Calculated properties

DFT-PBE gives ZnP2O6 (zinc metaphosphate) in #15 a V/N of 12.0 Å³ per atom. Measurements on ZnP2O6 (C2/c) find a volume of 11.31 Å³/atom (diffraction).
PET-MAD-S 1.6 (machine-learned potential) predicts that Cu3Al3N2F6 in #115 (at 4 GPa) has a V/N of 10.0 Å³ per atom.
DFT-PBE gives Ge2Sb2S2Te3 in Cm (at 6 GPa) a V/N of 25.5 Å³ per atom.
DFT-PBE gives Ti3V2Si3 in #193 a V/N of 14.4 Å³ per atom.
DFT-PBE predicts that Pb3ZrTi2O9 in #99 has a V/N of 14.4 Å³ per atom.
DFT-PBEsol predicts that rock salt germanium monosulfide (at 2.5 GPa) has a V/N of 18.4 Å³ per atom. As measured, GeS (Pnma) at ambient pressure has a volume of 20.48 Å³/atom (diffraction).
DFT-PBE predicts that Sr2ZrRuO6 in #87 (-2% strain applied along the [001] axis) has a V/N of 13.2 Å³ per atom.
SevenNet-l3i5+D3(BJ) (machine-learned potential) gives wurtzite aluminum nitride in #186 (biaxially strained by -3% in the (11-20) plane) a V/N of 10.0 Å³ per atom. Measurements on unstrained AlN (P63mc) find a volume of 10.43 Å³/atom (diffraction).